DFT results

Q: What does PET-OMat-S (machine-learned potential) give for zinc-blende InAs in F-43m?
A: The average volume per atom is 30 Å³ per atom.
Measurements on it find a volume of 27.79 Å³/atom (diffraction).

Task: estimate the rVV10 result for InTe in Fm-3m.
Answer: average volume per atom 31 Å³ per atom
Experimentally, it has a volume of 29.22 Å³/atom (diffraction).

Q: What does PBE+D3(BJ) give for LiCuBr2 in P-4m2?
A: The average volume per atom is 22 Å³ per atom.

Q: What does r²SCAN give for indium gallium aluminum phosphide (InGa3Al2P6) in #5?
A: The average volume per atom is 21 Å³ per atom.

Task: estimate the PBEsol result for ordered Cd0.6Zn0.4S0.6Se0.4 in #1.
Answer: average volume per atom 24 Å³ per atom

Task: estimate the SevenNet-l3i5+D3(BJ) (machine-learned potential) result for rock-salt SrSe in Fm-3m.
Answer: average volume per atom 30 Å³ per atom
Measurements on SrSe (Fm-3m) find a volume of 30.23 Å³/atom (diffraction).

Q: What does PET-OMat-S (machine-learned potential) give for ordered Mg2CdPI2.5Cl0.5 in #139?
A: The average volume per atom is 28 Å³ per atom.

Q: What does GFN1-xTB (tight binding) give for SiGe2C in P-4m2?
A: The average volume per atom is 18 Å³ per atom.

Task: estimate the r²SCAN result for gamma''-iron mononitride.
Answer: average volume per atom 9 Å³ per atom
Experiment gives it a volume of 9.99 Å³/atom (diffraction).

Task: estimate the PBE+D3(BJ) result for zirconium tin selenide (ZrSnSe4) in #10.
Answer: average volume per atom 25 Å³ per atom

Task: estimate the PBE result for Li2ZnGe2O6 in #3.
Answer: average volume per atom 15 Å³ per atom

Task: estimate the PBEsol result for IrSe2 (iridium(IV) selenide) in #12.
Answer: average volume per atom 19 Å³ per atom
Measurements on IrSe2 (Pnma) find a volume of 19.35 Å³/atom (diffraction).